{"compound": "VWSe2Te2", "space_group": "P-6m2, #187", "method": "rev-vdW-DF2", "maximum local spin moment [μ_B]": 0.791}
{"compound": "Bi2FeAlO6", "space_group": "R3", "method": "PBE+U", "remark": "not the ground state", "maximum local spin moment [μ_B]": 4.130}
{"compound": "Mo4GaSe8", "space_group": "F-43m, #216", "system": "+1.2% isotropic strain within the (110) plane", "method": "DFT (PBEsol)", "maximum local spin moment [μ_B]": 0.154, "E_strain [meV per atom]": 0.034, "average in-plane stress (σxx + σyy)/2 (tensile > 0) [GPa]": 1.320}
{"compound": "Na3VF7", "space_group": "P4/mbm, #127", "method": "DFT (r2SCAN)", "maximum local spin moment [μ_B]": 0.960}
{"compound": "AuCoF3", "space_group": "R-3c, #167", "method": "PBE+U", "maximum local spin moment [μ_B]": 2.820}
{"compound": "NaVCr3O8", "space_group": "Cm, #8", "method": "PBE+U", "maximum local spin moment [μ_B]": 2.890}
{"compound": "Cs3V2O2F7", "space_group": "C2/c, #15", "method": "DFT (r2SCAN)", "maximum local spin moment [μ_B]": 1.060}
{"compound": "Ni3SO6", "space_group": "R3, #146", "system": "+0.75% isotropic strain within the (0001) plane", "method": "hybrid DFT (HSE06)", "remark": "not the ground state", "maximum local spin moment [μ_B]": 1.711}
{"compound": "Ag2CoSnO4", "space_group": "C2/m, #12", "system": "spins antiparallel between neighbouring (110) planes", "method": "DFT (PBE)", "maximum local spin moment [μ_B]": 2.467, "ΔE vs. the FM-initialized calculation [meV per Co atom]": -19.37}
{"compound": "wurtzite MnTe", "space_group": "P63mc", "system": "at 3 GPa", "method": "hybrid DFT (HSE06)", "maximum local spin moment [μ_B]": 4.529, "experiment": "MnTe (NiAs type, P63/mmc) at ambient pressure: ordered moment = 5 μB (for Mn)"}
{"compound": "SbNi3F12", "space_group": "Im-3m", "method": "PBE+U", "maximum local spin moment [μ_B]": 1.730}
{"compound": "NiAs2O6", "space_group": "P-31m, #162", "method": "LDA+U", "maximum local spin moment [μ_B]": 1.815, "experiment": "ordered moment = 2.11 μB (for Ni, neutron powder diffraction)"}
{"compound": "Li7Fe4VO12", "space_group": "C2, #5", "method": "DFT (r2SCAN)", "maximum local spin moment [μ_B]": 4.060}
{"compound": "Y4Fe9Si5", "space_group": "R3m, #160", "method": "DFT (PBE)", "maximum local spin moment [μ_B]": 1.700}
{"compound": "TiNb2TaO8", "space_group": "Pm, #6", "system": "+3.6% isotropic strain within the (010) plane", "method": "DFT (PBE)", "remark": "doubtful", "maximum local spin moment [μ_B]": 0.000, "E_strain [meV per atom]": 27.03}
{"compound": "Sr2VGe2O8", "space_group": "P4bm", "method": "PBE+U", "maximum local spin moment [μ_B]": 1.040}
{"compound": "LiMnBiF6", "space_group": "P321, #150", "method": "DFT (r2SCAN)", "maximum local spin moment [μ_B]": 4.630}
{"compound": "MnVP2O8", "space_group": "P2_1/m, #11", "method": "DFT (r2SCAN)", "maximum local spin moment [μ_B]": 4.490}
{"compound": "FeSe", "space_group": "Fm-3m, #225", "method": "HSEsol", "remark": "not the ground state", "maximum local spin moment [μ_B]": 3.648}
{"compound": "CrN", "space_group": "I4/mmm", "method": "SCAN", "maximum local spin moment [μ_B]": 2.507, "experiment": "CrN (orthorhombic, Pnma): ordered moment = 2.4 μB (for Cr)"}
{"compound": "CdMnTe2", "space_group": "Pmmm, #47", "system": "+3.6% [010]/[100] shear strain", "method": "DFT (PBEsol)", "maximum local spin moment [μ_B]": 3.992, "E_strain [meV per atom]": 4.244, "shearing stress [GPa]": 1.524}
{"compound": "Fe3AuSi6", "space_group": "R-3m, #166", "method": "DFT (PBE)", "maximum local spin moment [μ_B]": 0.000}
{"compound": "HfTi2VO8", "space_group": "Cm, #8", "method": "DFT (r2SCAN)", "maximum local spin moment [μ_B]": 0.994}
{"compound": "Mn2FeP2O8", "space_group": "P2_1/c, #14", "method": "PBE+U", "maximum local spin moment [μ_B]": 4.650}